Calculated properties

Calculations on CNNbW (P4/mmm, tetragonal) with PET-MAD-S 1.6 (machine-learned potential) yield a volume of 10.7 Å³ per atom.
With r2SCAN, we obtain for delta-tungsten mononitride a volume of 10.2 Å³ per atom. Experimentally, it has a volume of 10.23 Å³/atom (diffraction).
Calculations on IrRu6 (P-3m1, trigonal) (ε_biax = -0.8% in the (10-10) plane) with r2SCAN yield a volume of 13.5 Å³ per atom.
With PBEsol, we obtain for BiGe2SbTe5 (P1, triclinic) (P1-ordered, unlike-pair fraction 56%) an energy relative to the Cm order of -2.458 meV/atom.
Calculations on BaCaO6Zr2 (P4/mmm, tetragonal) with PBE yield a theoretical band gap of 3.29 eV.
Calculations on Hf3Zr2B4N (R3m) with vdW-DF yield a theoretical band gap of 0.00 eV.
Calculations on rock-salt SnTe (Fm-3m) with PBEsol yield a longitudinal speed of sound in a polycrystal of 3.677 km/s, a transverse speed of sound in a polycrystal of 2.173 km/s and an elastic Debye temperature of 228.4 K. Experimentally, SnTe (Fm-3m) has a longitudinal speed of sound of 3005 m/s, or 3.005 km/s, a transverse speed of sound of 1750 m/s (ultrasonic pulse echo) and a Debye temperature of 132 K (cubic).
Calculations on Pt2Mo-type Ni2V (Immm, orthorhombic) (ε_[010] = -2%, uniaxial) with MACE-MPA-0 (machine-learned potential) yield a volume of 11.5 Å³ per atom. In the lab, unstrained Ni2V (Immm) shows a volume of 11.57 Å³/atom (diffraction).
With PET-OMat-S (machine-learned potential), we obtain for SeSn2Te (R-3m, rhombohedral) a volume of 30.2 Å³ per atom.
Calculations on TeSe (P1) (P1 order with 67% unlike pairs) with PBE yield a volume of 31.3 Å³ per atom.
With MACE-MPA-0 (machine-learned potential), we obtain for FeNiSi2 (P21) (-1.5% biaxial strain in the (001) plane) a volume of 10.5 Å³ per atom.
With PBEsol, we obtain for I4LiNa3 (P-43m, cubic) a mean electron mass of 0.35 electron masses.
With PBE, we obtain for PtSe4W (P2/m, monoclinic) a density of states within about 0.2 eV of the Fermi level of 0.536 states/eV per atom.
With SCAN, we obtain for tungsten trioxide (P-421m, tetragonal) (remark: doubtful: it includes the strain energy of another functional's geometry) an energy of formation of -2.25 eV per atom. Experimentally, WO3 (P21/c) has a formation enthalpy of -201.45 kcal/mol (298 K, yellow form).
With PBEsol, we obtain for CoFe4Mn3 (C2/m, monoclinic) an energy of formation of 0.07 eV per atom.
With PBEsol, we obtain for AuBrCuI (Pmm2, orthorhombic) (pressure: 1.5 GPa) a theoretical band gap of 0.00 eV.